DFT results

NbZn2Al (P4/mmm, #123) by DFT-PBEsol → ΔH_f -0.29 eV atom⁻¹
DyTiFe11C (Imm2) by DFT-PBE (remark: 4f levels left out) → calculated E_CBM − E_VBM over the mesh k-points only (may exceed the true E_g, taken as 0 if below 0.1 eV) 0.00 eV
Ba4SbTe2I (I4/mmm) by DFT-HSE06 → calculated band-gap energy 1.23 eV
ZrTiSn2Se2 (P4mm, #99) by HSEsol → near-Fermi-level density of states (DOS, window half-width ≈ 0.2 eV) 0.230 states/eV per atom
K5AgO2Se (P4/mmm, #123) by DFT-r2SCAN (remark: doubtful) → m_e* 1.15 m0
NaAlSiO4 (I-4, #82) by DFT-HSE06 → calculated smallest valence-to-conduction band gap at the same k-point 6.706 eV
SiC (P3m1, #156), +1% [1-100] uniaxial strain by DFT-r2SCAN → calculated smallest valence-to-conduction band gap at the same k-point 3.251 eV [expt.: unstrained SiC (cubic, F-43m): smallest direct gap 6.0 eV (300 K)]
CoNiAg14 (Cmmm, #65) by PET-OMat-S (machine-learned potential) → ΔH_f 0.13 eV atom⁻¹
Nb3Cu (Pm-3n, #223) by DFT-r2SCAN → bulk modulus 177 GPa
Tl2BaPb2Te4 (C2/m) by PET-OMat-S (machine-learned potential) → ΔH_f -0.60 eV atom⁻¹
CsTlIn2Cl4 (P2/m, #10) by DFT-r2SCAN → volume per atom 35.2 Å3/atom
Al4PAsSb2 (I-42m) by PET-OMat-S (machine-learned potential) → volume per atom 25.9 Å3/atom
Ti3Se5Te (R3), on the lattice of Hf3Se5Te by PBEsol+DMFT → calculated band-gap energy 0.00 eV
SrCd6ZnAg3 (Amm2), at 6 GPa by OFR2 → near-Fermi-level density of states (DOS, window half-width ≈ 0.4 eV) 0.382 states/eV per atom
HfW2CrN2 (P4mm, #99), keeping the TiW2CrN2 lattice by DFT-PBEsol → calculated band-gap energy 0.00 eV
CaAg2S4 (I41/a, #88) by DFT-HSE06 → calculated smallest valence-to-conduction band gap at the same k-point 0.340 eV
Mn2ReAl5 (Amm2, #38) by PBEsol+DMFT → largest paramagnetic-state d-shell local moment at long times 2.570 μB, maximum instantaneous local moment of a d shell 2.941 μB
2H-NbSe2, +4.5% [1-100] uniaxial strain, lateral dimensions fixed by rVV10 → near-Fermi-level density of states (DOS, window half-width ≈ 0.2 eV) 1.056 states/eV per atom, energy relative to the unstrained structure 17.17 meV per atom, uniaxial stress (tension positive) 5.316 GPa
Y5Ti3N8 (R-3m), C2/m order with 50% unlike pairs by DFT (LDA) → calculated band-gap energy 0.00 eV
Pb3SSe2 (C2/m), C2/m order by DFT-PBEsol → volume per atom 27.4 Å3/atom
Sr6Ca6SnSi5 (P-6, #174), -1.5% biaxial strain parallel to (0001) by vdW-DF3-opt2 → energy relative to the unstrained structure 3.347 meV per atom, mean in-plane stress (negative in compression) -1.197 GPa
Nb2Pd (P4/nmm) by r²SCAN+rVV10 → volume per atom 16.8 Å3/atom
Mg4Sc6HfZr (I4/mmm, #139), -1% biaxial strain parallel to (001) by DFT-HSE06 → volume per atom 23.5 Å3/atom
CuInSe2 (Ima2), C2 order by PET-OMat-S (machine-learned potential) → volume per atom 25.3 Å3/atom [expt.: CuInSe2 (I-42d): volume 24.30 Å³/atom (293 K, diffraction)]
Mo2S2SeTe (P3m1) by MACE-MPA-0+D3(BJ) (machine-learned potential) (remark: without LO-TO splitting) → highest-frequency Γ mode without LO–TO splitting 422 cm-1
Rb3AgNa2Li2Te4 (Fmm2, #42) by PET-OMat-S (machine-learned potential) (remark: without LO-TO splitting) → highest-frequency Γ mode without LO–TO splitting 310 cm-1
Al2SnSe (I-42d, #122), at p = 4 GPa by WC → calculated smallest valence-to-conduction band gap at the same k-point 1.203 eV
CaAu2GeS2Se2 (C2) by r²SCAN+D3(BJ) → volume per atom 24.5 Å3/atom
Zr8Fe2InGa5 (I4/mmm, #139) by DFT-r2SCAN → ΔH_f -0.37 eV atom⁻¹
Zr2Co2Li (Immm, #71) by DFT-PBEsol (remark: doubtful: the average over energy may be far from the value at the Fermi level itself, and can even change the other way) → near-Fermi-level density of states (DOS, window half-width ≈ 0.2 eV) 0.790 states/eV per atom
K2HfRuO6 (Fm-3m, #225) by DFT-PBEsol (remark: doubtful) → bulk modulus 178 GPa
Zr4SnSe10 (C2/m) by rev-vdW-DF2 → volume per atom 25.5 Å3/atom